First-principles data

rhombohedral GaAlO3 [R-3c] / DFT-PBEsol / calculated VBM–CBM gap: 3.0 eV [experiment: GaAlO3 (alloy, R-3c): band gap 6.45 eV (film, XPS energy-loss onset)]
cubic TaCu2 [Fd-3m] / DFT-PBE / calculated VBM–CBM gap: 0.0 eV
orthorhombic ZrTaCu2 [Pmma] / DFT-PBE / calculated VBM–CBM gap: 0.0 eV
hexagonal NbC [P-6m2] / rSCAN / calculated VBM–CBM gap: 0.0 eV [experiment: NbC (phase not stated): band gap 0 eV (a metal, no gap)]